Calculated properties

Formula & Space group & System & Method & Remark & Result & expt. \\
\hline
ZnCdSi$_{2}$O$_{6}$ & R3, rhombohedral & - & DFT (PBEsol) & - & density ρ 5.601 g cm⁻³; mean distance to the closest neighbouring atom 1.840 angstrom; lattice parameter a 4.834 angstrom; average distance from the Si site to its 6 nearest neighbors 1.804 angstrom & - \\
NaLaSn2O6 & C2/m & - & MACE-MPA-0 (machine-learned potential) & - & wavenumber of the lowest-lying optical phonon at the Brillouin zone centre (negative if imaginary) 40.67 cm^-1 & - \\
rutile (titanium dioxide) & - & under biaxial strain of +1.2% in the (100) plane & PET-OMAD-S (machine-learned potential) & - & E(ε) − E(0) 2.698 meV per atom; mean in-plane stress (negative in compression) 3.744 GPa & - \\
AlLaCaO$_{4}$ & I4mm, tetragonal & under biaxial strain of +2% in the (110) plane & MACE-MPA-0 (machine-learned potential) & - & E(ε) − E(0) 9.444 meV per atom; mean in-plane stress (negative in compression) 5.920 GPa & - \\
SnSb2Se2Te2 & - & sheet & DFT (r2SCAN) & - & lattice parameter a 4.187 angstrom; mean distance to the closest neighbouring atom 2.929 angstrom; vertical height h between the lowest and highest atoms 11.15 angstrom; shortest bond length from Sb to its first coordination sphere 2.975 angstrom; longest Sb–neighbour distance in the first coordination sphere 3.020 angstrom & - \\
TlPt$_{2}$S$_{3}$ & P$\bar{3}$m1, trigonal & under biaxial strain of -0.75% in the (0001) plane & HSE06@PBE & - & calculated smallest valence-to-conduction band gap at the same k-point 1.750 eV & - \\
SnSb2O4 & R-3m & - & PBE+D3(BJ) & - & average volume per atom 15.9 Å^3/atom & - \\
SnSe (tin selenide) & - & atomically thin sheet & DFT (LDA) & doubtful: the k-points may have missed a band edge, or a crossing of bands & ionization potential 4.31 eV & - \\
Mg2CdZn2O5 & R3m & +1.5% uniaxial strain along [0001] & PET-OMAD-S (machine-learned potential) & - & E(ε) − E(0) 1.407 meV per atom; applied uniaxial stress (σ > 0 for tension) 2.490 GPa & - \\
Co$_{2}$Sr$_{3}$Se$_{5}$Cl$_{2}$ & I4/mmm, tetragonal & - & rev-vdW-DF2 & - & enthalpy of formation -1.29 eV/atom & - \\
Ti$_{3}$Se$_{2}$O$_{4}$ & C2, monoclinic & (001)-plane biaxial strain: +3%, cell clamped out of plane & DFT (PBE) & - & E(ε) − E(0) 10.46 meV per atom; mean in-plane stress (negative in compression) 2.319 GPa & - \\
Sc$_{2}$Se$_{2}$Te & - & atomically thin sheet & rSCAN & - & direction-averaged hole mass m$_{h}$ (harmonic mean) 0.185 mₑ & - \\
Cd$_{4}$SeTe$_{3}$ & Cm, monoclinic & under biaxial strain of -1.2% in the (100) plane & mBJ & - & calculated smallest valence-to-conduction band gap at the same k-point 1.542 eV & - \\
InBr & Cmcm & at 4.5 GPa & HSE06@PBE & - & calculated smallest valence-to-conduction band gap at the same k-point 1.261 eV & InBr (Cmcm) at ambient pressure: smallest direct gap 2.33 eV (2 K, polarised reflection) \\
YKS$_{2}$ & R$\bar{3}$m, rhombohedral & +0.5% strain applied along the [11$\bar{2}$0] axis & PET-OMat-S (machine-learned potential) & - & E(ε) − E(0) 0.160 meV per atom; applied uniaxial stress (σ > 0 for tension) 0.386 GPa & - \\
BiCa$_{3}$PO$_{8}$ & R3m, rhombohedral & - & hybrid DFT (HSE06) & - & calculated smallest valence-to-conduction band gap at the same k-point 3.153 eV & - \\
BaCaHfZrO6 & Pmmm & - & BLYP & - & calculated E$_{g}$ 3.40 eV & - \\
GeBi$_{2}$S$_{2}$Te$_{2}$ & I$\bar{4}$m2, tetragonal & - & DFT (r2SCAN) & - & density ρ 6.427 g cm⁻³; mean distance to the closest neighbouring atom 2.889 angstrom; lattice parameter a 5.899 angstrom; c 12.03 angstrom; average distance from the Bi site to its 6 nearest neighbors 2.958 angstrom & - \\
MnMg2S3 & I-4m2 & - & DFT (PBEsol) & - & average volume per atom 21.5 Å^3/atom & - \\
GaAlCdS$_{4}$ & P2, monoclinic & +2% strain applied along the [100] axis & DFT (PBE) & - & longest Cd–neighbour distance in the first coordination sphere 2.578 angstrom; average Poisson strain -0.625 % & - \\
SnCo$_{2}$Tm$_{6}$ & Immm, orthorhombic & - & DFT (PBE) & - & enthalpy of formation -0.36 eV/atom & - \\
AlGaNSb & R3m, rhombohedral & - & DFT (PBEsol) & - & average volume per atom 18.5 Å^3/atom & - \\
PtPdGeSi & Pm & -3% uniaxial strain along [100], other dimensions held & DFT (LDA) & - & calculated E$_{g}$ 0.00 eV & - \\
BaB2SnO6 & R-3 & - & DFT (PBE) & - & enthalpy of formation -2.37 eV/atom & - \\
Ni$_{7}$PtSi$_{4}$ & P$\bar{3}$m1, trigonal & at 5 GPa & BLYP & - & density of electronic states g(E) within roughly 0.4 eV on either side of the Fermi level 0.477 states/eV per atom & - \\
SnSi$_{2}$C$_{3}$ & I$\bar{4}$m2, tetragonal & under biaxial strain of +2.4% in the (001) plane & DFT (LDA) & doubtful & electron effective mass 0.28 mₑ & - \\
PbTiO$_{3}$ (lead titanate) & P4mm, tetragonal & (001)-plane biaxial strain: +3.6%, cell clamped out of plane & DFT (PBEsol) & - & E(ε) − E(0) 30.34 meV per atom; mean in-plane stress (negative in compression) 10.09 GPa & - \\
TiMgGeO$_{5}$ & Amm2, orthorhombic & under biaxial strain of +2.4% in the (010) plane & HSEsol & - & calculated smallest valence-to-conduction band gap at the same k-point 4.420 eV & - \\
wurtzite gallium phosphide & P6$_{3}$mc, hexagonal & +0.8% strain applied along the [11$\bar{2}$0] axis & DFT (PBE) & - & direction-averaged hole mass m$_{h}$ (harmonic mean) 0.230 mₑ; E(ε) − E(0) 0.521 meV per atom; applied uniaxial stress (σ > 0 for tension) 1.014 GPa & unstrained GaP (cubic, F-43m): hole mass 0.6 m_e \\
B2NAs & C2/m & -3% biaxial strain in the (001) plane & rVV10 & - & lattice parameter a 12.72 angstrom; b-axis lattice constant 2.583 angstrom; c 5.433 angstrom; density ρ 4.297 g cm⁻³; mean distance to the closest neighbouring atom 1.635 angstrom; shortest bond length from N to its first coordination sphere 1.446 angstrom & - \\
NbCrSe$_{4}$ & - & atomically thin sheet, both in-plane lattice constants changed by +2.4% & MACE-MPA-0 (machine-learned potential) & - & E(ε) − E(0) 5.192 meV per atom; avg. in-plane σ$_{2D}$ (tension > 0) 0.918 N/m & - \\
CoAgCu3 & Imm2 & -1% uniaxial strain along [010] & DFT (PBE) & - & total magnetic moment per atom 0.33 μB per atom & - \\